First-principles data

Formula & Symmetry & Case & Functional & Remark & Result & observed \\
\hline
SnZnTi4N2 & P-6m2, hexagonal & (0001) in-plane biaxial strain of -1% & optB86b-vdW & - & V/N 13 Å^3/atom & - \\
GeSb2Te4 & I-4m2 & - & PBE & - & V/N 32 Å^3/atom & - \\
WHfO5 & Pm, monoclinic & - & PBEsol & - & V/N 14 Å^3/atom & - \\
MnP-type PdSi & Pnma & - & PET-OMat-S (machine-learned potential) & - & V/N 15 Å^3/atom & volume 14.65 Å³/atom (diffraction) \\
ordered Mg0.5Zn0.5Se & R3m, rhombohedral & - & SevenNet-l3i5 (machine-learned potential) & - & V/N 25 Å^3/atom & - \\
TaAlO4 & C2/m, monoclinic & - & PBEsol & - & static dielectric constant ε_0 11 & - \\
Cu3RuW2Ti2 & I4mm, tetragonal & - & LDA (VWN) & - & D(E) averaged from about 0.2 eV below to about 0.2 eV above E_F 0.808 states/eV per atom & - \\
InBiCr2O6 & R3 & - & rVV10+U & - & net magnetization 0.6 Bohr magnetons per atom & - \\
ordered Sn0.0625Si0.25Ge0.6875 & Pm, monoclinic & +2% (010) biaxial strain, out-of-plane dimension fixed & PBEsol & - & strain energy 9.585 meV per atom; average in-plane stress (tensile positive) 3.261 GPa & - \\
Al3B3N4Sb2 & P3m1 & - & rVV10 & - & D(E) averaged from about 0.4 eV below to about 0.4 eV above E_F 0.156 states/eV per atom & - \\
RuTiCa2O6 & Pmm2, orthorhombic & - & PBE & doubtful & net magnetization 0.1 Bohr magnetons per atom & - \\
Zn3SnTe4 & P4/mmm, tetragonal & at a pressure of 2 GPa & r2SCAN & - & calculated band gap 0.0 eV & - \\
Zr2CN & Pmmn, orthorhombic & - & PBE & - & D(E) averaged from about 0.4 eV below to about 0.4 eV above E_F 0.231 states/eV per atom & - \\
ordered Ba0.5Sr0.5RuO3 & Amm2, orthorhombic & uniaxial [001] strain of -0.5% & MACE-MPA-0 (machine-learned potential) & - & V/N 13 Å^3/atom & - \\
wurtzite BN & - & (10-10) in-plane biaxial strain of -1% & GW (G₀W₀@PBE) & - & calculated E_g (direct) 10.27 eV & BN (hexagonal (layered), P63/mmc): smallest direct gap 6.42 eV (film, 300 K, photocurrent excitation spectroscopy) \\
WTi & Pm-3m, cubic & (001) in-plane biaxial strain of +1% & PBEsol & - & D(E) averaged from about 0.2 eV below to about 0.2 eV above E_F 1.632 states/eV per atom; ⟨v_F⟩ 4.517 10⁵ m/s; strain energy 2.210 meV per atom; average in-plane stress (tensile positive) 1.892 GPa & - \\